Calculated properties

Formula, Space group, Functional, Atomic volume [Å^3/atom], experimental value
NiPt3O6, Pbam, r²SCAN+U, 11, -
Th5Ge4S, I4/m, r2SCAN, 27, -
CrTa2O6, P42/mnm, r2SCAN, 11, volume = 11.64 Å³/atom (diffraction)
Bi4Fe3ScO12, C2, r2SCAN, 13, -
PbLu2S4, Pnma, r²SCAN+rVV10, 23, -
L12 YPt3, Pm-3m, r2SCAN, 17, volume = 16.93 Å³/atom (diffraction)
calcium metavanadate, C2/m, HSE06, 15, -
LaMg6In6, Immm, r2SCAN, 24, -
strontium manganite, Pm-3m, r²SCAN+U, 11, SrMnO3 (P63/mmc): volume = 11.64 Å³/atom (diffraction)
Mg2VCl6, C2/m, r²SCAN+U+rVV10, 22, -
ZnBe2Te3, Imm2, r²SCAN+rVV10, 24, -
LaPS, Pnma, r2SCAN, 23, -
ErRh2Si2, I4/mmm, r2SCAN, 16, -
Hg2SeS, P-4m2, r2SCAN, 28, -
Ba2GeTe2Se2, P21/m, r²SCAN+rVV10, 34, volume = 33.13 Å³/atom (diffraction)
YB4, P4/mbm, r2SCAN, 10, volume = 10.16 Å³/atom (diffraction)
CsCu2TaSe4, Ama2, r2SCAN, 28, -
CaMg4Cd2, P42/mnm, r2SCAN, 24, -
TaMn3Ni12, P4/mmm, r2SCAN, 11, -
Ti5In2C3, R-3m, r2SCAN, 14, -
Hf3Al3C, Fd-3m, r2SCAN, 16, -
SrCaTi2Ge2O10, P21, r²SCAN+rVV10, 12, -
Ti3TaAl2C2, P3m1, r2SCAN, 14, -
terbium monobromide, R-3m, optB86b-vdW, 30, -